Calculated properties

According to r2SCAN, LaRuGeF (P4/nmm, tetragonal) has a bulk modulus B0 of 106 GPa.
At the r2SCAN+rVV10 level, Ba3YSb3 (C2/c) shows a bulk modulus B0 of 35 GPa.
At the r2SCAN level, the niobium gold nitride Nb2AuN (Cmcm, orthorhombic) shows a bulk modulus B0 of 216 GPa.
At the r2SCAN+rVV10 level, Ni2Te3Se (C2/m, monoclinic) shows a bulk modulus B0 of 55 GPa.
At the r2SCAN level, Li2Al2Si4O11(OH)2·H2O (P1) shows a bulk modulus B0 of 50 GPa.
According to r2SCAN, the calcium palladium nitride Ca3PdN (Pm-3m, cubic) has a bulk modulus B0 of 60 GPa.
According to r2SCAN+U, YVF7 (P21/c) has a bulk modulus B0 of 54 GPa.
At the r2SCAN level, Cd2P3Cl (C2/c, monoclinic) shows a bulk modulus B0 of 49 GPa.
According to r2SCAN, cubic germanium(II) selenide has a bulk modulus B0 of 63 GPa. Experimentally, GeSe (Pnma) has a bulk modulus of 37.9 GPa.
At the r2SCAN level, zinc fluorogermanate (R-3, rhombohedral) shows a bulk modulus B0 of 36 GPa.
At the r2SCAN level, SrCaCuGe2Si (Fmmm, orthorhombic) shows a bulk modulus B0 of 64 GPa.
At the r2SCAN level, intermetallic LiSn (P2/m, monoclinic) shows a bulk modulus B0 of 38 GPa.
According to r2SCAN, the barium bismuth scandium oxide Ba3Bi2ScO9 (P-3m1, trigonal) has a bulk modulus B0 of 131 GPa.
According to r2SCAN+U, the magnesium vanadium oxide Mg2VO4 (I41/amd, tetragonal) has a bulk modulus B0 of 169 GPa.
According to r2SCAN, Ni5GeSb (P4/mmm) has a bulk modulus B0 of 172 GPa.
According to r2SCAN+rVV10, intermetallic Ba6PdPt2 (P-31m, trigonal) has a bulk modulus B0 of 15 GPa.
At the r2SCAN level, the magnesium cobalt ruthenium phosphide MgCo3Ru3P4 (P-6m2, hexagonal) shows a bulk modulus B0 of 208 GPa.
According to r2SCAN, intermetallic LaFe6Sn6 (P6/mmm, hexagonal) has a bulk modulus B0 of 94 GPa.
At the r2SCAN level, intermetallic Ti5TaRu4 (P4/mmm, tetragonal) shows a bulk modulus B0 of 209 GPa.
According to r2SCAN, calcium niobium oxynitride (Pmc21, orthorhombic) has a bulk modulus B0 of 144 GPa.
At the r2SCAN+rVV10 level, BiSbF8 (P21/m) shows a bulk modulus B0 of 38 GPa.
At the r2SCAN level, Hf2FePdCu2Al2 (P-4m2) shows a bulk modulus B0 of 151 GPa.
According to r2SCAN, Sc4Ag3Sn (P4/mmm) has a bulk modulus B0 of 86 GPa.
According to r2SCAN, GdMg2 (Fd-3m) has a bulk modulus B0 of 42 GPa.
At the r2SCAN level, intermetallic BaZnIn3 (I4mm, tetragonal) shows a bulk modulus B0 of 44 GPa.
At the r2SCAN level, Ba4Ag2In (R-3m) shows a bulk modulus B0 of 19 GPa.
At the r2SCAN level, LaYCo2 (Pmc21) shows a bulk modulus B0 of 46 GPa.
According to r2SCAN, intermetallic Sr2Zn2Al (Immm, orthorhombic) has a bulk modulus B0 of 34 GPa.
According to r2SCAN, Sc6VTe2 (P-62m) has a bulk modulus B0 of 64 GPa.
At the r2SCAN level, Y2Pd3AgSn4 (P-4m2) shows a bulk modulus B0 of 99 GPa.
According to r2SCAN+rVV10, CH3KO4S (P21/c, monoclinic) has a bulk modulus B0 of 22 GPa.
According to r2SCAN, intermetallic Pt2Zn (P2/m, monoclinic) has a bulk modulus B0 of 222 GPa.